DFT results

Calculations on V2Cu3Sb4 (P6_3/mmc) (-2.25% strain along the [1-100] axis, no transverse cell relaxation) with PBEsol yield a theoretical electronic band gap of 0.00 eV.
Calculations on Ni3Ag2 (R-3m) with EAM (force field) (remark: without LO-TO splitting) yield a highest phonon wavenumber at q = 0 (without LO–TO splitting) of 276 cm-1.
Calculations on Nb2ZrHf2N5 (I4mm) (+0.8% equibiaxial strain in (100)) with PBE yield an average DOS within approximately ±0.2 eV of the Fermi level of 0.358 states/eV per atom and an average in-plane stress (σxx + σyy)/2 (tensile > 0) of 4.066 GPa.
With PBE, we obtain for ScTaO4 (Cmc21) an a of 3.751 Å, a length of lattice vector b of 15.89 Å, a cell length c of 5.258 Å, a ρ_calc of 6.143 g cm⁻³, a mean nearest-neighbour (NN) spacing of 1.969 Å and a shortest O nearest-neighbour distance of 1.849 Å.
Calculations on SiC (R-3m) (-0.8% [11-20] uniaxial strain) with GFN1-xTB (tight binding) yield a mean atomic volume of 11.6 Å3/atom. Experiment gives unstrained SiC (R3m) a volume of 10.35 Å³/atom (diffraction).
With r2SCAN, we obtain for α-LiAlO2 (R-3m) (-1% uniaxial strain along [0001]) a theoretical electronic band gap of 7.50 eV.
Calculations on BaSb2O6 (P-31m) (biaxially strained by +2.4% in the (0001) plane, cell otherwise fixed) with PW91 yield a strain energy of 15.35 meV per atom and an average in-plane stress (σxx + σyy)/2 (tensile > 0) of 5.814 GPa.
With AM05, we obtain for AlGaInP3 (P3m1) (+2% equibiaxial strain in (0001)) a theoretical Eg (direct) of 0.988 eV.
With LDA, we obtain for ScGe2InTe5 (P3m1) a Fermi-level density of states of 0.143 states/eV per atom.
Calculations on 2H-GaCuO2 (P6_3/mmc) (-1.5% equibiaxial strain in (0001)) with WC yield a mean atomic volume of 10.8 Å3/atom. In the lab, unstrained GaCuO2 (R-3m) shows a volume of 11.32 Å³/atom (diffraction).
Calculations on In3O4I (P4/mmm) with MACE-MPA-0 (machine-learned potential) yield a lowest q = 0 optical phonon frequency ν_opt (minus sign if imaginary) of -84.89 cm-1.
Calculations on SnZn2GeO6 (R3) (+3% [0001] uniaxial strain) with PBEsol+D3(BJ) yield a me* of 0.19 mₑ.
Calculations on Ga2In2N3As (Pmm2) with PBEsol yield a largest N–ligand distance in the first coordination shell of 2.179 Å.
With PBEsol, we obtain for AlTi3N4 (Pm-3m) a mean atomic volume of 9.1 Å3/atom.
With rev-vdW-DF2, we obtain for α-PbO (P4/nmm) (remark: without LO-TO splitting) a highest phonon wavenumber at q = 0 (without LO–TO splitting) of 396 cm-1.
Calculations on Mo (Im-3m) with PBE yield an average DOS within approximately ±0.2 eV of the Fermi level of 0.634 states/eV per atom, an avg. Fermi velocity vF of 7.734 10⁵ m/s, a polycrystalline shear modulus in the Voigt-Reuss-Hill approximation of 117.2 GPa, a Hill-averaged Young's modulus of 305.7 GPa, a c11 of 459.7 GPa and a c12 of 161.0 GPa. When it is measured, the shear modulus is 116 GPa (bcc), the Young's modulus is 330 GPa (bcc, 293 K), the C11 is 460 GPa (single crystal, 293 K, ultrasonic) and the C12 is 179 GPa (single crystal).
Calculations on Nb2TiN3 (C2/m) (ordered variant in Immm) with PBE yield a mean atomic volume of 10.4 Å3/atom.
With r2SCAN, we obtain for HMnO2 (Cmcm) (constrained to the HCoO2 lattice) (remark: doubtful) a theoretical electronic band gap of 0.00 eV.
With PET-OMAD-S (machine-learned potential), we obtain for Zr3HfC3N (R3m) a mean atomic volume of 12.4 Å3/atom.
With PBE+U, we obtain for V2La2O7 (I4_1/a) a magnetization M of 0.18 Bohr magnetons per atom.
With PBE, we obtain for Pd9PtFe2 (P4/mmm) (constrained to the Fe2PtNi9 lattice) a magnetization M of 0.71 Bohr magnetons per atom.
With MACE-MPA-0 (machine-learned potential), we obtain for MgCNi3 (Pm-3m) a lowest q = 0 optical phonon frequency ν_opt (minus sign if imaginary) of 119.2 cm-1.
With MACE-MPA-0 (machine-learned potential), we obtain for TaNb3C4 (Pmm2) a lowest q = 0 optical phonon frequency ν_opt (minus sign if imaginary) of 78.08 cm-1.
Calculations on BaTiO3 (Amm2) with PBE (remark: doubtful) yield a lowest q = 0 optical phonon frequency ν_opt (minus sign if imaginary) of -49.70 cm-1.